First-principles data

Task: estimate the DFT-HSE06 result for a neutral K-on-Cs antisite (site 3 of 3) in Cs3KAg2Sb2 (Pm) (32-atom cell, from the pure elements).
Answer: formation enthalpy 0.11 eV

Q: What does DFT-PBEsol give for Br substituting for S (site 4 of 6) in TlSbP2S6 (P21) (1 in 24)?
A: The computed maximum bandgap in the neighbourhood of the Fermi energy is 1.333 eV and the computed HOMO-LUMO gap is 0.000 eV.
In experiments on undoped TlSbP2S6 (P21), the band gap is 2.34 eV (powder, diffuse reflectance).

Q: What does r2SCAN+D3(BJ)-ATM give for a neutral vacant strontium site (VSr) in Sr4LiB3N6 (Im-3m, No. 229) (supercell of 28 atoms)?
A: The M_tot per cell is 1.923 Bohr magnetons and the maximum atom-resolved spin moment is 0.110 Bohr magnetons.

Task: estimate the HSE12s result for SnHfS3Se (Imm2, No. 44).
Answer: computed band gap 0.96 eV